Formula  Space group  System  Theory  Remark  Result  measured
Ba3Ga2Ge2  Immm  -  AM05  -  N(E) within ~0.2 eV of EF 0.415 states/eV per atom  -
Zn₃Hg₂S₅  No. 160  uniaxially strained by -2% along [11̄00]  DFT-r2SCAN  -  average volume per atom 21.9 Å³/atom  -
LaY3Ge2Mo2O16  C2  +3% biaxial strain in the (010) plane  DFT-PBEsol  doubtful  conduction-band effective mass 2.45 m0  -
C₁₀H₆Te₂  No. 2  -  DFT (LDA)  doubtful: it includes the strain energy of another functional's geometry  formation energy per atom 0.31 eV per atom  -
yttrium oxytungstate  No. 12  -  mBJ  doubtful  conduction-band effective mass 1.41 m0  -
ZnSnS₂  No. 156  -  PBEsol+D3  -  formation energy per atom -0.53 eV per atom  -
K5AuAs2  R-3m  -  rSCAN  doubtful: it includes the strain energy of another functional's geometry  formation energy per atom -0.53 eV per atom  -
Si₅Ge₄Sn  No. 44  -  GW (G₀W₀@HSE06)  -  calculated smallest valence-to-conduction band gap at the same k-point 0.700 eV  -
MoSi₇C₈  No. 156  -  TPSS  doubtful: it includes the strain energy of another functional's geometry  formation energy per atom -0.21 eV per atom  -
Zr₃S₂Se₂Te₂  No. 164  biaxially strained by -1% in the (0001) plane  r2SCAN+D3(BJ)  -  ε⊥ (normal to the (0001) plane) 0.559 %  -
Ti2Si5C7  R3m  -1.5% biaxial strain in the (0001) plane  MACE-MPA-0 (machine-learned potential)  -  E(ε) − E(0) 6.980 meV per atom; ⟨σ∥⟩ (tension positive) -6.665 GPa  -
CaPb₄Te₅  No. 166  -  GW (G₀W₀@HSE06)  -  calculated smallest valence-to-conduction band gap at the same k-point 1.433 eV  -
Cu3AuAg6  C2  -  DFT-r2SCAN  -  formation energy per atom 0.07 eV per atom  -
V₂TiWO₈  No. 8  -  DFT-PBEsol  -  formation energy per atom -2.50 eV per atom  -
Cu₄Y₂As₅  No. 139  uniaxially strained by +1.6% along [110]  r2SCAN+SOC  -  N(E) within ~0.4 eV of EF 0.299 states/eV per atom; E(ε) − E(0) 1.655 meV per atom; applied uniaxial stress (σ > 0 for tension) 1.650 GPa  -
Al₄In₂As₅P  No. 156  -  r2SCAN+D3(BJ)  doubtful: it includes the strain energy of another functional's geometry  formation energy per atom -0.51 eV per atom  -
Zr₂Pr₂O₅S₂  No. 139  at 5 GPa  DFT-PBEsol  -  average volume per atom 16.4 Å³/atom  -
TaMo₂TiS₈  No. 187  uniaxially strained by -0.8% along [11̄00]  rev-vdW-DF2  -  average volume per atom 18.4 Å³/atom  -
BiSc₂Y₂Se₃  No. 65  -  DFT-HSE06  -  bulk modulus B0 78 GPa  -
HfSn2Te6  C2/m  -0.5% uniaxial strain along [001]  r2SCAN+D3(BJ)  -  average volume per atom 32.2 Å³/atom  -
C₂₃H₁₁F₅O₂S₂  No. 2  at 0.5 GPa  PET-OMat-S+D3(BJ) (machine-learned potential)  -  average volume per atom 10.3 Å³/atom  C23H11F5O2S2 (P-1) at ambient pressure: volume = 11.21 Å³/atom (293 K, diffraction)
Ni₂PtTiSi₄  No. 6  -  DFT-r2SCAN  -  formation energy per atom -0.47 eV per atom  -
Zr₆Hf₂ON  No. 225  uniaxially strained by +1% along [110]  DFT-r2SCAN  -  D_calc 8.241 g/cm^3; mean nearest-neighbour (NN) spacing 2.450 angstrom; shortest bond length from N to its first coordination sphere 2.248 angstrom; distance from N to its farthest first-shell neighbor 2.267 angstrom; average Poisson strain -0.257 %  -
MnGa4  Im-3m  -  DFT-r2SCAN  not the ground state  net magnetization 0.17 μB/atom  -